[hybrid DFT (HSE06)] Ba2SiO4 (space group P2_1/m), -3.6% biaxial strain in the (100) plane: V/N = 17 Å3/atom; vs measured: unstrained Ba2SiO4 (Pnma): volume = 15.84 Å³/atom (diffraction)
[SevenNet-l3i5 (machine-learned potential)] CaCuO2 (space group Cmmm), +1.5% uniaxial strain along [001]: V/N = 12 Å3/atom
[hybrid DFT (HSE06)] Mn4FePtNi4 (space group P4/m) (remark: doubtful: it relaxed to a cell whose proportions differ from the given one's by over 8%): V/N = 14 Å3/atom
[DFT (PBEsol)] Sc6CoZn5 (space group Immm): V/N = 17 Å3/atom
[DFT (r2SCAN)] SrZnO2 (space group P4/mmm): V/N = 14 Å3/atom; vs measured: SrZnO2 (Pnma): volume = 13.90 Å³/atom (diffraction)
[DFT (r2SCAN)] Zr4Ni4LiAg (space group P4/mbm): V/N = 17 Å3/atom
[BEEF-vdW] Mo3Co2NiSi3 (space group P3m1): V/N = 14 Å3/atom
[DFT (PBEsol)] CsMgBiCl6 (space group P312), at 3 GPa: V/N = 28 Å3/atom
[DFT (LDA)] SiSTe (space group P2/m): V/N = 22 Å3/atom
[DFT (PBEsol)] WRu (space group P4/nmm): V/N = 15 Å3/atom
[MACE-MPA-0 (machine-learned potential)] PbSiN2 (space group I-42d) (remark: doubtful: it relaxed to a cell whose proportions differ from the given one's by over 8%): V/N = 14 Å3/atom
[vdW-DF2] NaCdI3 (space group R-3), +1% biaxial strain in the (0001) plane: V/N = 40 Å3/atom